DFT results

Crystal; Space group; System; Theory; Remark; Result; measured
MnTiF6; P-1; -3% biaxial strain in the (010) plane; HSE12s; -; largest local spin magnetic moment μ_spin 4.450 μB; -
SrBi₄O₆Br₂; I4/mmm; -; HSE06+D3(BJ); -; "VRH shear modulus G 36.65 GPa; VRH Young's modulus 90.58 GPa; c11 140.7 GPa; c12 84.72 GPa; c13 28.84 GPa; c33 49.96 GPa"; -
Ag₂MnI₆; Fm3̄m; -; SevenNet-l3i5 (machine-learned potential); -; ΔH_f -0.1 eV per atom; -
Hg₃BeSTe₃; R3m; -; r²SCAN; -; B_0 47 GPa; -
RbMnVF6; P312; -; MACE-MPA-0 (machine-learned potential); -; B_0 25 GPa; -
Cu₂HgSiSe₂Te₂; Ama2; -; GGA-PBEsol; -; total energy with respect to the Fmm2-ordered phase 33.87 meV per atom; -
Nb₂AlN; P6₃/mmc; -1.2% biaxial strain in the (10-10) plane; PBEsol+D3(BJ)-ATM; -; calculated electronic band gap 0.0 eV; -
BaIn₂O₄; R3̄m; -; rev-vdW-DF2; -; average volume per atom 17 Å3/atom; BaIn2O4 (P21/c): volume = 14.68 Å³/atom (diffraction)
Hf₄MoN₄; I4/m; -; r2SCAN+SOC; -; average volume per atom 12 Å3/atom; -
NbMo₆; R3̄m; +1.2% biaxial strain in the (0001) plane; MACE-MPA-0 (machine-learned potential); -; "ΔE vs. the undeformed cell 5.036 meV per atom; average of the two in-plane principal stresses (tension taken as positive) 4.152 GPa"; -
MnIr₂Ga; Fm3̄m; -; PBEsol+SOC; -; calculated electronic band gap 0.0 eV; -
BiSe₂; C2/m; -; r2SCAN+D3(BJ); -; directional harmonic mean hole mass ⟨1/m_h*⟩⁻¹ 0.245 m0; -
La₂PbHfO₆; R3; on the lattice of La2PbTiO6; GGA-PBEsol; -; median optical transition energy E_med 7.096 eV; -
VRhAu; I4mm; -; r²SCAN; -; "mean nearest-neighbor separation 2.588 Å; lattice parameter a 3.205 Å; average nearest-neighbor distance at the 14-coordinate V site 2.858 Å"; -
Pd₆Te; R3̄m; -; GGA-PBEsol; -; "density of electronic states g(E) within roughly 0.2 eV on either side of the Fermi level 0.672 states/eV per atom; c11 272.4 GPa; c12 155.7 GPa; c13 110.4 GPa; c33 313.6 GPa; c44 24.72 GPa"; -
LaCrC₂; Amm2; spins 120° spiral; AM05; -; calculated electronic band gap 0.0 eV; -
IrMn₃Ag₂; Pm; -; GGA-PBEsol; -; average nearest-neighbor distance at the 12-coordinate Ir site 2.743 Å; -
cubic Cu₃N; -; -0.8% biaxial strain in the (110) plane; PET-OMAD-S+D3(BJ) (machine-learned potential); -; "ΔE vs. the undeformed cell 0.936 meV per atom; average of the two in-plane principal stresses (tension taken as positive) -1.474 GPa"; -
CrPt₂; Immm; -; r²SCAN; "not the ground state; doubtful"; average volume per atom 14 Å3/atom; -
Cd₄HgZnTe₆; P3m1; -; AM05; -; calculated electronic band gap 0.3 eV; -
SrLaRu2Pb2; P4mm; -; HSE; -; ΔH_f -0.3 eV per atom; -
Sn₂Cd₃SeTe₄; I4mm; -; GGA-PBEsol; -; calculated electronic band gap 0.0 eV; -
C₄H₆N₂Se₃; P2₁/c; on the lattice of C4H6N2S3; mBEEF; -; calculated electronic band gap 2.6 eV; -
Lu₂NO; R3̄m; -; SevenNet-l3i5 (machine-learned potential); -; ΔH_f -2.5 eV per atom; -